Simulation summary

PBEsol gives Hg3Mg3Se5Te (space group P3m1) a cell volume per atom of 28.6 Å³ per atom.
PET-MAD-S 1.6 (machine-learned potential) gives rock-salt HfC (space group Fm-3m) a cell volume per atom of 12.5 Å³ per atom.
r²SCAN gives Rb₂TeCl₆ (space group I4/m, No. 87) a cell volume per atom of 30.5 Å³ per atom. In the lab, Rb2TeCl6 (Fm-3m) shows a volume of 29.66 Å³/atom (diffraction).
HSE06 predicts that HfZr₂N (hafnium zirconium nitride) (space group C2, No. 5) has a cell volume per atom of 17.9 Å³ per atom.